DFT results

- calcium copper oxide (CaCuO2) (space group P4/mmm, no. 123), +1.2% biaxial strain in the (001) plane: PW91 calculated energy band gap 0.0 eV; vs lab value: unstrained CaCuO2 (P4/mmm): band gap = 1.5 eV
- 2H-SiC, started as wurtzite: DFT-r2SCAN calculated energy band gap 2.7 eV; vs lab value: band gap = 3.2 eV (2H)
- Pb2HfTiO6 (space group Amm2): AM05 calculated energy band gap 2.2 eV
- ruthenium nickel silicide (RuNiSi2) (space group Pmn21, no. 31): HSEsol calculated energy band gap 0.4 eV
- YLuSi2O7 (space group C2, no. 5), -1.6% uniaxial strain along [001]: HSE06@PBE calculated energy band gap 6.6 eV
- Li4GeCO6 (space group C2, no. 5), at 4 GPa: DFT-r2SCAN calculated energy band gap 5.1 eV
- ordered Mg0.75Zn0.25O (space group P4/mmm, no. 123): HSE06@PBE calculated energy band gap 4.8 eV
- tin oxide (SnO2) (space group P42/mnm, no. 136), on the lattice of TiO2: DFT (LDA) calculated energy band gap 3.0 eV; vs lab value: unstrained SnO2 (rutile, P42/mnm): band gap = 3.7 eV
- ZrCd2 intermetallic (space group Fd-3m, no. 227), on the lattice of ZrZn2: LAK calculated energy band gap 0.0 eV
- BaFe2PAs (space group I4mm, no. 107), +3.6% uniaxial strain along [110], other dimensions held: DFT-PBEsol calculated energy band gap 0.0 eV
- ordered Hf0.5Ti0.5C (space group R-3m, no. 166), -0.75% biaxial strain in the (0001) plane: DFT-r2SCAN calculated energy band gap 0.0 eV
- Ga2S2Se (space group P-3m1, no. 164): HSE06+D3(BJ) calculated energy band gap 0.0 eV
- tantalum tungsten sulfide (TaW3S8) (space group Pmm2, no. 25), -3% biaxial strain in the (010) plane, other dimensions held: r2SCAN+D3(BJ) calculated energy band gap 0.0 eV
- RuO4 (space group C2/c), +1.5% biaxial strain in the (100) plane, other dimensions held: HSEsol calculated energy band gap 3.5 eV
- WMoS2Se2 (space group P-6m2): HSE06@PBE calculated energy band gap 1.1 eV; vs lab value: WMoS2Se2 (alloy, P63/mmc): optical gap = 1.74 eV (nanostructure, UV-Vis absorbance)
- scandium niobium oxide (ScNbO4) (space group P-4m2, no. 115): GW (G₀W₀@PBE) calculated energy band gap 2.9 eV; vs lab value: ScNbO4 (monoclinic wolframite-type, P2/c): band gap = 4.8 eV (powder, UV-vis diffuse reflectance)
- ordered PbSe0.2Te0.8 (space group I4/mmm, no. 139): DFT-HSE06 calculated energy band gap 0.8 eV
- CaCdPI (space group Pmm2, no. 25), at 1 GPa: HSE06@PBE calculated energy band gap 2.0 eV
- Al2O3 (space group R-3): HSE06@PBE calculated energy band gap 7.5 eV; vs lab value: Al2O3 (α, R-3c): band gap = 8.8 eV (300 K)
- magnesium oxide (MgO) (space group Fm-3m, no. 225): DFT (LDA) calculated energy band gap 5.0 eV; vs lab value: band gap = 7.6 eV
- InGaAsSb (space group R3m, no. 160), +3% biaxial strain in the (0001) plane, other dimensions held: DFT (LDA) calculated energy band gap 0.0 eV
- CdS (space group P63mc), on the lattice of CdSe: DFT-HSE06 calculated energy band gap 1.6 eV; vs lab value: unstrained CdS (P63mc): band gap = 2.42 eV (bulk)
- gallium sulfide (GaS), freestanding sheet, on the lattice of GaSe: PW91 calculated energy band gap 1.3 eV
- SiGeN2O (space group Cc, no. 9), -1% uniaxial strain along [100]: HSE06@PBE calculated energy band gap 5.3 eV
- lead zirconium titanium oxide (Pb2ZrTiO6) (space group Fm-3m, no. 225): AM05 calculated energy band gap 2.4 eV
- ordered PbS0.5Se0.5 (space group P4/mmm, no. 123), at 1 GPa: DFT (LDA) calculated energy band gap 0.0 eV; vs lab value: PbS0.5Se0.5 (alloy, Fm-3m) at ambient pressure: band gap = 0.33 eV (300 K)
- Ga4P2AsSb (space group Amm2, no. 38), on the lattice of In4P2AsSb: PBEsol+D3(BJ) calculated energy band gap 0.0 eV
- GeSnO2 (space group P4mm): HSE06@PBE calculated energy band gap 1.4 eV
- orthorhombic K3SbS4, +2% biaxial strain in the (001) plane: HSE06@PBE calculated energy band gap 3.2 eV
- B2NAs (space group R3m), on the lattice of B2NP: PW91 calculated energy band gap 0.0 eV
- yttrium scandium tantalum oxide (YScTa2O8) (space group P2, no. 3), -1% uniaxial strain along [010]: DFT-PBEsol calculated energy band gap 4.1 eV
- barium indium oxide (Ba3In2O6) (space group I4/mmm, no. 139), -2.4% uniaxial strain along [001]: DFT-PBEsol calculated energy band gap 0.9 eV; vs lab value: unstrained Ba3In2O6 (tetragonal, I4/mmm): band gap = 2.8 eV (powder)